{"compound": "B1 YS", "experimental value": "volume = 20.65 Å³/atom (diffraction)", "method": "DFT (PBEsol)", "V/N [Å3/atom]": 20.3}